First-principles data

## Ta5Sb4 [#87]
DFT-r2SCAN results
dω_max/dP: 2.6 cm-1/GPa
−d ln ω_max/d ln V: 1.37
lowest Grüneisen parameter among modes from 50 cm-1 upward: 0.6
bulk modulus B: 110 GPa

## L10 CoNi [P4/mmm]
DFT-r2SCAN results
dω_max/dP: 2.7 cm-1/GPa
−d ln ω_max/d ln V: 2.20
lowest Grüneisen parameter among modes from 50 cm-1 upward: 2.09
bulk modulus B: 222 GPa

## BaSi2O5 [#62]
DFT-r2SCAN results
dω_max/dP: 5.7 cm-1/GPa
−d ln ω_max/d ln V: 0.28
lowest Grüneisen parameter among modes from 50 cm-1 upward: -0.2
bulk modulus B: 57 GPa

## Ti2Cu [#139]
DFT-r2SCAN results
dω_max/dP: 3.1 cm-1/GPa
−d ln ω_max/d ln V: 1.41
lowest Grüneisen parameter among modes from 50 cm-1 upward: 1.06
bulk modulus B: 134 GPa

## SrAl2O4 [#173]
DFT-r2SCAN results
dω_max/dP: 4.9 cm-1/GPa
−d ln ω_max/d ln V: 0.46
lowest Grüneisen parameter among modes from 50 cm-1 upward: -1.0
bulk modulus B: 87 GPa

## PbS [#63]
r²SCAN+rVV10 results
dω_max/dP: 3.9 cm-1/GPa
−d ln ω_max/d ln V: 0.68
lowest Grüneisen parameter among modes from 50 cm-1 upward: -0.8
bulk modulus B: 38 GPa
experimental value: PbS (galena, Fm-3m): bulk modulus 59.3 GPa

## Ta5Ga3 [#140]
DFT-r2SCAN results
dω_max/dP: 2.6 cm-1/GPa
−d ln ω_max/d ln V: 1.70
lowest Grüneisen parameter among modes from 50 cm-1 upward: 1.2
bulk modulus B: 195 GPa

## Zr2Fe3Si [P63/mmc]
DFT-r2SCAN results
dω_max/dP: 4.8 cm-1/GPa
−d ln ω_max/d ln V: 1.92
lowest Grüneisen parameter among modes from 50 cm-1 upward: 0.84
bulk modulus B: 145 GPa

## Ag3Ga2AlSe6 [#82]
DFT-r2SCAN results
dω_max/dP: 6.6 cm-1/GPa
−d ln ω_max/d ln V: 1.07
lowest Grüneisen parameter among modes from 50 cm-1 upward: -0.3
bulk modulus B: 58 GPa

## Hf5ZnSb3 [#193]
DFT-r2SCAN results
dω_max/dP: 2.4 cm-1/GPa
−d ln ω_max/d ln V: 1.46
lowest Grüneisen parameter among modes from 50 cm-1 upward: 1.0
bulk modulus B: 129 GPa

## BaSb2Xe5F22 [#69]
DFT-r2SCAN results
dω_max/dP: 3.2 cm-1/GPa
−d ln ω_max/d ln V: 0.09
lowest Grüneisen parameter among modes from 50 cm-1 upward: -0.03
bulk modulus B: 17 GPa

## In7AlP8 [#216]
r²SCAN+rVV10 results
dω_max/dP: 8.7 cm-1/GPa
−d ln ω_max/d ln V: 1.66
lowest Grüneisen parameter among modes from 50 cm-1 upward: -1.9
bulk modulus B: 73 GPa

## Cu2SO4 [#70]
r²SCAN+rVV10 results
dω_max/dP: 8.2 cm-1/GPa
−d ln ω_max/d ln V: 0.34
lowest Grüneisen parameter among modes from 50 cm-1 upward: -0.31
bulk modulus B: 47 GPa

## half-Heusler ScAuSn [#216]
DFT-r2SCAN results
dω_max/dP: 4.2 cm-1/GPa
−d ln ω_max/d ln V: 2.05
lowest Grüneisen parameter among modes from 50 cm-1 upward: 1.9
bulk modulus B: 101 GPa

## HfTiO4 [#18]
DFT-r2SCAN results
dω_max/dP: 4.4 cm-1/GPa
−d ln ω_max/d ln V: 1.19
lowest Grüneisen parameter among modes from 50 cm-1 upward: -2.47
bulk modulus B: 219 GPa
experimental value: HfTiO4 (columbite-type (alpha-PbO2), disordered cations, Pbcn): bulk modulus 147 GPa (ceramic, 300 K, high-pressure x-ray diffraction)

## Cr3B4 [#71]
DFT-r2SCAN results
dω_max/dP: 5.0 cm-1/GPa
−d ln ω_max/d ln V: 1.15
bulk modulus B: 213 GPa